Simulation summary

[DFT-r2SCAN] (11-20)-oriented Ba2Rh2Zn surface (R-3m, no. 166), 6.7 Å thick film: work function = 2.5 eV
[DFT-PBEsol] Sc2ZnAl2 (P4/mbm), (100) surface, 13.1 Å film: calculated band gap = 0.0 eV
[WC] orthorhombic LaGaO3 (Pnma, no. 62), niobium atom occupying a lanthanum lattice site, on 1 of 8 sublattice sites: calculated widest gap near the Fermi level = 3.046 eV, calculated gap between filled and empty levels = 0.127 eV; vs measured: undoped LaGaO3 (Pnma): band gap 4.4 eV
[DFT (LDA)] (10-10)-oriented MgYAu2 surface (P63/mmc, no. 194), 8.0 Å thick film (remark: doubtful): density of states within about 0.2 eV of the Fermi level = 0.651 states/eV per atom
[r2SCANh] CuAg3Mo2Te8 (F222): calculated band gap = 0.5 eV
[optB86b-vdW] CsRb2Ag3Bi2 (R-3m), Pt substituting for Ag, 1 in 12 (remark: doubtful: it includes the strain energy of another functional's geometry): substitution energy = 0.5 eV
[r2SCAN+D3(BJ)] HfTaNb2S8 (C2/m, no. 12), free-standing 2D crystal, 2-layer-thick film: work function = 5.6 eV
[PET-MAD-S 1.6 (machine-learned potential)] YPdAs (P31m), Ge substituting for As (next to 3 Pd and 6 Y), 1 in 9: substitution energy = 0.8 eV
[BEEF-vdW] Ca3YPt4 (I4/mmm, no. 139), neutral vacant calcium site (8-fold site), pure-element reservoirs, 32-atom supercell (remark: doubtful: it includes the strain energy of another functional's geometry): defect formation energy = 2.8 eV
[DFT (LDA)] V3CoGaSe8 (R3m, no. 160), arsenic atom occupying a selenium lattice site (next to 1 Ga and 3 V), on 1 of 16 sublattice sites (remark: doubtful: the average over energy may be far from the value at the Fermi level itself, and can even change the other way): density of states within about 0.4 eV of the Fermi level = 0.637 states/eV per atom, spin polarisation near the Fermi level = -1.55 %
[TM] CsKCd2P2 (P-3m1, no. 164), neutral antisite cesium on the potassium sublattice, pure-element reservoirs, 24-atom supercell (remark: doubtful: it includes the strain energy of another functional's geometry): defect formation energy = 0.2 eV
[HSE03] Sc2RhPd (P4/mmm, no. 123), lithium atom occupying a palladium lattice site, on 1 of 8 sublattice sites: density of states within about 0.4 eV of the Fermi level = 0.469 states/eV per atom